With r²SCAN, we obtain for lutetium silver fluoride (Lu2AgF7) (Cmc2_1) a magnetic moment of 0.00 μB per atom.
With HSE, we obtain for KCaBi (F-43m) a calculated band gap of 1.44 eV.
Calculations on LiCN (Pnma) with r²SCAN yield a volume of 17.4 Å³ per atom. Experiment gives it a volume of 17.69 Å³/atom (diffraction).
Calculations on LaBiOSe2 (P2_1/m) with HSE yield a calculated least direct gap of 1.02 eV.